* Ba3In4O9 in R3: DFT (r2SCAN) (remark: without LO-TO splitting) highest phonon wavenumber at q = 0 (without LO–TO splitting) 674 1/cm
* ZnGeO3 in Amm2, +2.4% uniaxial strain along [010], other dimensions held: DFT (PBEsol) (remark: without LO-TO splitting) highest phonon wavenumber at q = 0 (without LO–TO splitting) 782 1/cm
* MgHfN2 in P3m1: SevenNet-0 (machine-learned potential) (remark: without LO-TO splitting) highest phonon wavenumber at q = 0 (without LO–TO splitting) 625 1/cm
* YZnSbS in R-3m: r²SCAN+D3(BJ) (remark: without LO-TO splitting) highest phonon wavenumber at q = 0 (without LO–TO splitting) 298 1/cm
* La3InO in P4/mmm: MACE-MPA-0 (machine-learned potential) (remark: without LO-TO splitting) highest phonon wavenumber at q = 0 (without LO–TO splitting) 283 1/cm
* TaO in R-3m, at 16 GPa: HISS (remark: without LO-TO splitting) highest phonon wavenumber at q = 0 (without LO–TO splitting) 479 1/cm
* CoNiCu in P3m1: DFT (r2SCAN) (remark: without LO-TO splitting) highest phonon wavenumber at q = 0 (without LO–TO splitting) 268 1/cm
* Ga2BiAsO8 in Cmmm: DFT (PBEsol) (remark: doubtful: two programs disagree under PBEsol; without LO-TO splitting) highest phonon wavenumber at q = 0 (without LO–TO splitting) 744 1/cm
* Au5Li in P4/mmm: DFT (PBEsol) (remark: without LO-TO splitting) highest phonon wavenumber at q = 0 (without LO–TO splitting) 390 1/cm
* Ga3AlPN3 in Pm, -1.6% uniaxial strain along [100]: DFT (r2SCAN) (remark: without LO-TO splitting) highest phonon wavenumber at q = 0 (without LO–TO splitting) 659 1/cm
* TlSbF6 in C2/m, -0.5% biaxial strain in the (001) plane: DFT (PBEsol) (remark: without LO-TO splitting) highest phonon wavenumber at q = 0 (without LO–TO splitting) 613 1/cm
* Cu3Sn4 in C2/m: PET-OMat-S (machine-learned potential) (remark: without LO-TO splitting) highest phonon wavenumber at q = 0 (without LO–TO splitting) 170 1/cm
* ordered Mg0.5Zn0.5O in I4_1/amd, at 2.5 GPa: DFT (PBEsol) (remark: without LO-TO splitting) highest phonon wavenumber at q = 0 (without LO–TO splitting) 504 1/cm
* NO2 in P-1, at 2 GPa: r²SCAN+D3(BJ) (remark: without LO-TO splitting) highest phonon wavenumber at q = 0 (without LO–TO splitting) 1770 1/cm; vs experiment: NO2 (Im-3) at ambient pressure: highest zone-centre phonon = 1724 cm⁻¹ (Raman)
* LaAg2Al3 in P6/mmm: HSE12s (remark: without LO-TO splitting) highest phonon wavenumber at q = 0 (without LO–TO splitting) 365 1/cm
* CaAsN in P2_1/m: DFT-LDA (remark: without LO-TO splitting) highest phonon wavenumber at q = 0 (without LO–TO splitting) 729 1/cm
* Mg6Ga2N in Fm-3m: DFT (PBEsol) (remark: without LO-TO splitting) highest phonon wavenumber at q = 0 (without LO–TO splitting) 481 1/cm
* ordered Hg0.75Zn0.25Se0.25Te0.75 in Pmm2, +2.4% biaxial strain in the (001) plane: DFT (r2SCAN) (remark: without LO-TO splitting) highest phonon wavenumber at q = 0 (without LO–TO splitting) 173 1/cm
* VMoSi2 in Pmm2: DFT (PBEsol) (remark: without LO-TO splitting) highest phonon wavenumber at q = 0 (without LO–TO splitting) 446 1/cm
* Zr2Pt2GaSb in I-42d, at 2 GPa: DFT (r2SCAN) (remark: without LO-TO splitting) highest phonon wavenumber at q = 0 (without LO–TO splitting) 241 1/cm
* VW in Fd-3m: HISS+SOC (remark: without LO-TO splitting) highest phonon wavenumber at q = 0 (without LO–TO splitting) 292 1/cm
* K2HfNbO6 in Fm-3m: MACE-MPA-0 (machine-learned potential) (remark: without LO-TO splitting) highest phonon wavenumber at q = 0 (without LO–TO splitting) 791 1/cm
* Cu2SnS3 in Imm2, at 6 GPa: PET-OMAD-S (machine-learned potential) (remark: without LO-TO splitting) highest phonon wavenumber at q = 0 (without LO–TO splitting) 375 1/cm
* Cs3Ag3P2 in R-3m: PET-OMat-S (machine-learned potential) (remark: without LO-TO splitting) highest phonon wavenumber at q = 0 (without LO–TO splitting) 289 1/cm
* CoGe in P6/mmm: HISS (remark: without LO-TO splitting) highest phonon wavenumber at q = 0 (without LO–TO splitting) 406 1/cm
* Cs2PbMnBr6 in P-3m1: DFT (r2SCAN) (remark: without LO-TO splitting) highest phonon wavenumber at q = 0 (without LO–TO splitting) 179 1/cm
* LaCuSnS3 in Ama2: PET-OMat-S (machine-learned potential) (remark: without LO-TO splitting) highest phonon wavenumber at q = 0 (without LO–TO splitting) 275 1/cm
* V3Cr in P4/mmm, on the lattice of Ta3Cr: SevenNet-l3i5 (machine-learned potential) (remark: without LO-TO splitting) highest phonon wavenumber at q = 0 (without LO–TO splitting) 147 1/cm
* ordered InSe0.75S0.25 in Cm: PET-OMAD-S+D3(BJ) (machine-learned potential) (remark: without LO-TO splitting) highest phonon wavenumber at q = 0 (without LO–TO splitting) 283 1/cm
* V2WSi6 in C222: DFT (r2SCAN) (remark: without LO-TO splitting) highest phonon wavenumber at q = 0 (without LO–TO splitting) 454 1/cm
* HgLaScCd in F-43m: PET-OMat-S (machine-learned potential) (remark: without LO-TO splitting) highest phonon wavenumber at q = 0 (without LO–TO splitting) 125 1/cm
* ZrPdIn in P6_3/mmc: HSE12s (remark: without LO-TO splitting) highest phonon wavenumber at q = 0 (without LO–TO splitting) 247 1/cm